DFT results

TiSiO4 (Cmmm), +1.5% biaxial strain in the (001) plane, other dimensions held | vdW-DF-cx | calculated smallest direct gap: 1.071 eV
Lu2YN3 (Immm) | optB88-vdW (remark: doubtful: the gap is so narrow that the bands may be crossed or inverted) | calculated smallest direct gap: 0.577 eV
beta-Sn3N4 (P63/m) | PBE | calculated smallest direct gap: 0.197 eV; vs experiment: Sn3N4 (Fd-3m): band gap = 1.6 eV (powder, soft X-ray absorption and emission spectroscopy)
AlInO3 (R32), +2.25% uniaxial strain along [0001], other dimensions held | HSE06@PBE | calculated smallest direct gap: 4.346 eV
wurtzite silicon carbide, -2.25% uniaxial strain along [11-20] | GFN1-xTB (tight binding) | calculated smallest direct gap: 4.072 eV; vs experiment: unstrained SiC (3C, F-43m): smallest direct gap = 6.0 eV (298 K)
O7ScSi2Y (C2), +5.4% shear strain between [010] and [100] | HSE06 | calculated smallest direct gap: 6.814 eV
GeSi2 (Imm2) | GFN1-xTB (tight binding) | calculated smallest direct gap: 0.696 eV
GeO8Si3 (C2/m), +3% biaxial strain in the (100) plane | PBE0@PBE | calculated smallest direct gap: 5.669 eV